Simulation summary

TlBiF4 (P2_1) by DFT-r2SCAN → total magnetic moment per atom 0.0 μB per atom
MgTe (Pm-3m) by DFT-HSE06 → formation energy per atom -0.4 eV atom⁻¹ [experiment: MgTe (P63mc): formation enthalpy = -208 kJ/mol (powder, tabulated experimental enthalpy)]
Co2Rh4GaGe (R-3m) by DFT-PBE → formation energy per atom -0.3 eV atom⁻¹
Ca3MnAsF5 (P4/nmm) by r²SCAN+U → volumetric mass density 3.77 g cm⁻³, energy relative to competing phases -68 meV atom⁻¹
Sr2VO3Cl (P4/nmm), double counting: following, kelvin: 600 by PBEsol+DMFT at 600 K → proportion of states on the magnetic ions at that gap's poorer edge 84 %
ScHfTaO6 (Cc) by DFT-PBE → total magnetic moment per atom 0.0 μB per atom
LiLu2AuO4 (R3m) by DFT-HSE06 → calculated min. direct gap 3.69 eV, volumetric mass density 9.05 g cm⁻³
MgTi2O2(PO4)2 (P2_1/c) by DFT-r2SCAN → volumetric mass density 3.27 g cm⁻³, energy relative to competing phases -12 meV atom⁻¹, energy of cohesion 6.01 eV atom⁻¹
Ba2SrMoO6 (I4/m), nonmagnetic calculation by DFT-PBE → atomic volume 16 A^3/atom
Na5Ni3O8 (C2/m) by DFT-r2SCAN → formation energy per atom -1.3 eV atom⁻¹
KAg2NbSe4 (I-42m) by r²SCAN+rVV10 → atomic volume 27 A^3/atom
indium monoselenide (InSe) (C2/m) by DFT-HSE06 → calculated band gap Eg 1.2 eV [experiment: InSe (phase not stated): band gap = 1.2 eV (approximate)]
Y5CAs3 (R3m), nonmagnetic calculation by DFT-r2SCAN → formation energy per atom -1.2 eV atom⁻¹
3R-MoTe2 (R3m) by r²SCAN+D4 → formation energy per atom -0.3 eV atom⁻¹ [experiment: MoTe2 (P21/m): formation enthalpy = -84 kJ/mol (powder, 298.15 K, quoted from O'Hare and Hope)]
CaAl2P2 (P6_3/mmc) by DFT-r2SCAN → volumetric mass density 2.43 g cm⁻³, energy relative to competing phases 25 meV atom⁻¹, energy of cohesion 4.10 eV atom⁻¹
TlFe(SeO4)2 (P-3) by DFT-r2SCAN → atomic volume 15 A^3/atom
SrMnO3 (Pm-3m) by spin-polarised G0W0 from HSE06 → height of the lowest empty d state above the conduction band bottom from one-shot GW on top of HSE06 0.00 eV
Sr4NiTaO8 (Cmmm) by r²SCAN+U (remark: the magnetic order is undecided) → largest site-resolved magnetic moment 1.12 μB, μ0M 0.06 T, FM stabilisation energy against the most favourable competing order 0.0 meV per magnetic atom
γ-titanium monohydride (P4_2/mmc) by DFT-PBE → total magnetic moment per atom 0.0 μB per atom
Fr2KSbCl6 (Fm-3m) by HSEsol → total magnetic moment per atom 0.0 μB per atom
ScPS4 (P-1) by r²SCAN+rVV10 → volumetric mass density 2.57 g cm⁻³, energy relative to competing phases -49 meV atom⁻¹, energy of cohesion 4.44 eV atom⁻¹
zinc-blende LiI (F-43m) by r²SCAN+rVV10 → volumetric mass density 3.46 g cm⁻³, energy relative to competing phases -943 meV atom⁻¹, energy of cohesion 2.90 eV atom⁻¹ [experiment: LiI (B1, Fm-3m): density = 4.06 g/cm³; LiI (Fm-3m): cohesive energy = 536.62 kJ/mol (standard enthalpy of atomisation at 298 K)]
CrHfF6 (I4/mmm) by DFT-r2SCAN → calculated band gap Eg 1.4 eV
Hg2CoTaO6 (R-3) by DFT-r2SCAN → formation energy per atom -1.5 eV atom⁻¹
SrBe3O4 (P6_322) by r²SCANh → formation energy per atom -3.0 eV atom⁻¹
Ba2LaTaO6 (C2/m) by DFT-r2SCAN → formation energy per atom -3.4 eV atom⁻¹
BaCdSi2O6 (C2/c) by DFT-r2SCAN → formation energy per atom -2.8 eV atom⁻¹
Co2Rh2Pt (P4_12_12) by DFT-r2SCAN → largest site-resolved magnetic moment 2.20 μB, μ0M 1.14 T, magnitude of the spin polarization at the Fermi level 15 %, FM stabilisation energy against the most favourable competing order 124.7 meV per magnetic atom
YIn3Cl6 (R3) by DFT-PBE → formation energy per atom -1.5 eV atom⁻¹
Cs3AgCoO4 (Immm) by DFT-r2SCAN → total magnetic moment per atom 0.0 μB per atom
YPtGe (Pnma) by DFT-PBE → total magnetic moment per atom 0.0 μB per atom
Na2CdO2 (Cc) by r²SCAN+U → formation energy per atom -1.4 eV atom⁻¹